First-principles data

LiZn2GeO4 (I-42m) (spin-orbit: if heavy) was studied in anisotropic Eliashberg theory in r2SCAN, where its T_c (anisotropic Eliashberg, r2SCAN, any SOC correction included) equals 8.1 K.
Within DFT (PBEsol), B5CN4 (I-4) is found to have a crystallographic density D_x of 3.36 g cm⁻³ and an electronic DOS g(E_F) of 0.21 per eV per atom.
The (130) facet of Ba3Sc2IrO9 (Immm) was studied in DFT (r2SCAN) (remark: may be polar), where its surface energy σ equals 1.21 J m-2.
Ra2LuTaO6 (Fm-3m) was studied in G0W0 from r2SCAN, before the exciton, where its calculated fundamental gap from G0W0 without electron–hole interaction equals 5.65 eV.
Within Boltzmann equation in r2SCAN+U, Ni9O14 (C2/m) (temperature: 300) (remark: without scattering by spins) is found to have a r2SCAN+U BTE lattice thermal conductivity κ_lat at 300 K, averaged over x, y and z of 24.48 W m-1 K-1, a smallest principal value of the r2SCAN+U lattice thermal conductivity tensor at 300 K of 5.58 W m-1 K-1 and a κ_L,max/κ_L,min (r2SCAN+U, 300 K) of 8.5.
Within DFT (r2SCAN), Th2CO2 (P-3m1) is found to have a bulk modulus B of 174 GPa.
BN (F-43m) was studied in r2SCAN+rVV10, where its calculated smallest valence-to-conduction band separation at the same k-point equals 9.59 eV. Experiment gives BN (hexagonal (layered), P63/mmc) a smallest direct gap of 6.42 eV (film, 300 K, photocurrent excitation spectroscopy).
Ba3(AsO4)2 (R-3m) (temperature: 900, bands: hse06, carriers: electrons, doping: 19) was studied in perturbation theory (r2SCAN), where its high-frequency dielectric constant used as input to AMSET equals 3.3.
Within hybrid DFT (HSE06), NaN5 (C2/c) is found to have a calculated bandgap energy of 7.40 eV.
Within DFT (r2SCAN), CsTiBO4 (P63mc) is found to have a crystallographic density D_x of 3.92 g cm⁻³ and a cohesive energy E_c of 6.07 eV atom⁻¹.
Li5RhN4 (P4/m) was studied in DFT (r2SCAN), where its crystallographic density D_x equals 3.89 g cm⁻³, its energy above the lowest-energy combination of other phases equals 64 meV per atom, its cohesive energy E_c equals 3.56 eV atom⁻¹ and its electronic DOS g(E_F) equals 0.24 per eV per atom.
ZnNi2SeO6 (R-3) was studied in r2SCAN+U, where its calculated smallest valence-to-conduction band separation at the same k-point equals 1.54 eV.
Within phonons alone in r2SCAN, at 300 K, MgZr2 (R-3m) is found to have a mean free path of conduction electrons at 300 K with the r2SCAN meta-GGA of 4.1 nm.
Within HSEsol, Cs2SnI2Cl4 (I4/mmm) is found to have a net spin moment of 0.00 μB per atom.
Within r2SCAN+rVV10, Ca4SbBr5 (P2/m) is found to have a modulus of rigidity of 10 GPa and an E of 26 GPa.
Within DFT (r2SCAN), Os2B (P63/mmc) is found to have a bulk resistivity at room temperature of 8.7 μΩ-cm.